When VZn3 (Pm-3m) is measured, the volume is 14.24 Å³/atom (diffraction). At the GGA-PBEsol level, VZn<sub>3</sub> [No. 221] shows a cell volume per atom of 13 Å³/atom.
At the PBE+D3(BJ) level, BiSbSeTe<sub>2</sub> [No. 160] shows a cell volume per atom of 31 Å³/atom.
At the GGA-PBEsol level, ZrGeSb [No. 129] shows a cell volume per atom of 20 Å³/atom.
At the GGA-PBE level, PtCo2NiAl4 [P4/mmm] shows a cell volume per atom of 13 Å³/atom.
At the PBE+D3(BJ) level, InSe [No. 160] shows a cell volume per atom of 29 Å³/atom.
As measured, LaBr2 (P63/mmc) has a volume of 33.71 Å³/atom (diffraction). According to PBE+D3(BJ), 2H-LaBr<sub>2</sub> has a cell volume per atom of 33 Å³/atom.
Experimentally, SbO2 (C2/c) has a volume of 12.66 Å³/atom (diffraction). At the r²SCAN level, beta-SbO<sub>2</sub> shows a cell volume per atom of 13 Å³/atom.
At the GGA-PBEsol level, ZnZrO<sub>3</sub> [No. 161] shows a cell volume per atom of 12 Å³/atom.
At the PET-MAD-S 1.6 (machine-learned potential) level, ordered AlP<sub>0.5</sub>Sb<sub>0.5</sub> [No. 160] shows a cell volume per atom of 25 Å³/atom.
In the lab, TlInTe2 (I4/mcm) shows a volume of 32.38 Å³/atom (diffraction). According to PET-OMat-S (machine-learned potential), tetragonal TlInTe2 [I4/mcm] has a cell volume per atom of 35 Å³/atom.
According to PET-OMAD-S (machine-learned potential), ZrNb<sub>3</sub>C<sub>4</sub> [No. 166] has a cell volume per atom of 11 Å³/atom.
In experiments on ZrSiO4 (I41/amd), the volume is 10.94 Å³/atom (diffraction). According to PBE+U, ZrSiO4 [C2] has a cell volume per atom of 17 Å³/atom.
At the LDA level, SbInSe<sub>2</sub>Te [No. 8] shows a cell volume per atom of 27 Å³/atom.
According to PET-MAD-S 1.6 (machine-learned potential), Th4As3P [Im-3m] has a cell volume per atom of 24 Å³/atom.
According to GGA-PBEsol, LaAg<sub>2</sub> [No. 74] has a cell volume per atom of 23 Å³/atom.
At the GGA-PBE level, Tl<sub>3</sub>AsSe<sub>2</sub>S [No. 8] shows a cell volume per atom of 31 Å³/atom.
According to MACE-MPA-0 (machine-learned potential), CdZrCSe [No. 156] has a cell volume per atom of 23 Å³/atom.
Measurements on TiSi2 (Fddd) find a volume of 14.14 Å³/atom (diffraction). According to GGA-PBE, C54 TiSi<sub>2</sub> has a cell volume per atom of 14 Å³/atom.
At the PBEsol+D3(BJ) level, Al<sub>2</sub>GaB<sub>3</sub>N<sub>3</sub>As<sub>3</sub> [No. 189] shows a cell volume per atom of 15 Å³/atom.
According to LDA, CdMgAl<sub>4</sub>O<sub>8</sub> [No. 216] has a cell volume per atom of 10 Å³/atom.
At the r²SCAN level, ordered SnAs<sub>0.5</sub>P<sub>0.5</sub> [No. 123] shows a cell volume per atom of 23 Å³/atom.
In the lab, VO2 (P42/mnm) shows a volume of 9.77 Å³/atom (diffraction). At the CHGNet 0.3.0 (machine-learned potential) level, rutile VO2 [P42/mnm] (remark: doubtful: it relaxed to a cell whose proportions differ from the given one's by over 8%) shows a cell volume per atom of 10 Å³/atom.
In the lab, ZrCl4 (P2/c) shows a volume of 27.82 Å³/atom (diffraction). At the PBE+D3(BJ) level, ZrCl4 [P2/c] shows a cell volume per atom of 28 Å³/atom.
According to PBE+D4, BiTeI [No. 156] has a cell volume per atom of 37 Å³/atom.
According to GGA-PBE, CuNbO3 [C2/m] has a cell volume per atom of 16 Å³/atom.
According to rev-vdW-DF2, NbW<sub>3</sub>Se<sub>2</sub>S<sub>6</sub> [No. 6] has a cell volume per atom of 19 Å³/atom.
According to SevenNet-0 (machine-learned potential), MgZnO2 [Cm] has a cell volume per atom of 12 Å³/atom.
According to GGA-PBEsol, Ga<sub>3</sub>AlP<sub>3</sub>Sb [No. 25] has a cell volume per atom of 22 Å³/atom.
At the PET-OMAD-S (machine-learned potential) level, Sn<sub>14</sub>GeC [No. 216] shows a cell volume per atom of 31 Å³/atom.
According to SevenNet-0 (machine-learned potential), Ba<sub>2</sub>AgAuBi<sub>2</sub> [No. 187] has a cell volume per atom of 34 Å³/atom.
According to GGA-PBEsol, Ga<sub>4</sub>Al<sub>2</sub>As<sub>3</sub>P<sub>3</sub> [No. 1] has a cell volume per atom of 21 Å³/atom.
According to GGA-PBE, Cu<sub>3</sub>AgCl<sub>4</sub> [No. 215] has a cell volume per atom of 22 Å³/atom.